Simulation summary

* dicesium mercury tetrabromide (Cs2HgBr4) [Pnma, orthorhombic]: DFT-HSE06 calculated VBM–CBM gap 3.5 eV
* KIn(OH)4 [C2, monoclinic]: DFT-HSE06 calculated VBM–CBM gap 5.0 eV
* SrTi3Sn5 [P6/mmm, hexagonal]: DFT-r2SCAN calculated VBM–CBM gap 0.0 eV
* thorium nitride chloride (ThNCl) [P4/nmm, tetragonal]: DFT-HSE06 calculated VBM–CBM gap 3.5 eV [experimental value: band gap = 3.79 eV (UV-vis diffuse reflectance)]
* Tl4SeCl2 [I-42d, tetragonal]: DD-r2SCANH with spin-orbit coupling calculated VBM–CBM gap 1.7 eV
* Cs2Sn2O3 [I2_13, cubic]: r2SCAN+rVV10 calculated VBM–CBM gap 1.7 eV
* LiTm2PS2 [P-3m1]: DFT-HSE06 (remark: 4f levels left out) calculated VBM–CBM gap 1.2 eV
* TaVO5 [Pnma, orthorhombic]: DFT-r2SCAN calculated VBM–CBM gap 2.3 eV
* Ba7PbCl16 [Fm-3m, cubic]: r2SCAN+rVV10 calculated VBM–CBM gap 5.2 eV
* Ba2Mg2WSb2O12 [P312, trigonal]: DFT-HSE06 calculated VBM–CBM gap 4.2 eV
* Na2Au [Pnma, orthorhombic]: DFT-r2SCAN calculated VBM–CBM gap 0.0 eV
* InHfBr3F2 [Cm, monoclinic]: DFT-HSE06 calculated VBM–CBM gap 3.4 eV
* Li2CdSnS4 [Pmn21]: DFT-HSE06 calculated VBM–CBM gap 3.1 eV [experimental value: band gap = 3.26 eV (powder, diffuse reflectance)]
* K2TlSb [Fm-3m]: DFT-HSE06 calculated VBM–CBM gap 1.1 eV
* diyttrium dioxide sulfide (Y2O2S) [Immm, orthorhombic]: DFT-HSE06 calculated VBM–CBM gap 4.1 eV [experimental value: Y2O2S (P-3m1): band gap = 4.7 eV]
* NbO2I [Ama2, orthorhombic]: G0W0 with spin-orbit coupling calculated VBM–CBM gap 2.2 eV
* Li6Ba2Al [P-3m1]: DFT-r2SCAN calculated VBM–CBM gap 0.0 eV
* TlCdBO3 [P213]: DFT-HSE06 calculated VBM–CBM gap 4.0 eV
* RbNaZnTe2 [C2/m, monoclinic]: DFT-HSE06 calculated VBM–CBM gap 2.8 eV
* Ti2Os [P-3m1]: DFT-r2SCAN calculated VBM–CBM gap 0.0 eV
* KAg2SbS4 [I-42m]: DFT-HSE06 calculated VBM–CBM gap 1.4 eV
* NaI3Br3 [P1, triclinic]: DFT-HSE06 calculated VBM–CBM gap 1.9 eV
* Ca2MgN2 [Cmc2_1, orthorhombic]: GW (G0W0@r2SCAN) calculated VBM–CBM gap 2.9 eV
* Cs2CaTe2 [Ibam, orthorhombic]: DD-r2SCANH with spin-orbit coupling calculated VBM–CBM gap 4.0 eV
* Na2ZnGeS4 [I-4, tetragonal]: DD-RSH-CAM with spin-orbit coupling calculated VBM–CBM gap 4.7 eV
* SbPSe3 [Cc, monoclinic]: DFT-HSE06 calculated VBM–CBM gap 1.2 eV
* NaHgBi [P6_3mc, hexagonal]: DFT-r2SCAN calculated VBM–CBM gap 0.0 eV
* NaGeP [R3m, rhombohedral]: r2SCAN+rVV10 calculated VBM–CBM gap 0.9 eV
* CdBe(SCN)4 [P2_1, monoclinic]: DFT-r2SCAN calculated VBM–CBM gap 4.1 eV
* NaNb3O4 [P-4m2, tetragonal]: DFT-r2SCAN calculated VBM–CBM gap 0.0 eV
* sodium sulfhydrate (NaHS) [P2_1/m, monoclinic]: DFT-HSE06 calculated VBM–CBM gap 4.4 eV
* RaAsS3 [R-3m, rhombohedral]: DFT-HSE06 calculated VBM–CBM gap 2.3 eV